| Crystal | Symmetry | Case | experiment | Theory | Remark | Calculated bandgap [eV] |
|---|---|---|---|---|---|---|
| vacancy-ordered double perovskite caesium hexachloroplatinate | - | +1.5% (001) biaxial strain | unstrained Cs2PtCl6 (Fm-3m): optical gap 2.16 eV (powder) | GW (G₀W₀@PBE) | - | 4.40 |
| YIn4N5 | I4/m | +1.5% biaxial strain in the (001) plane | - | GGA-PBEsol | - | 0.39 |
| ordered Ge$_{0.25}$Si$_{0.75}$ | #42 | +2% biaxial strain in (100), no Poisson relaxation | - | LDA | doubtful: the gap is so narrow that the bands may be crossed or inverted | 0.04 |
| CuAlAsBr | #24 | (001) plane strained biaxially by +0.8% | - | LDA | - | 0.96 |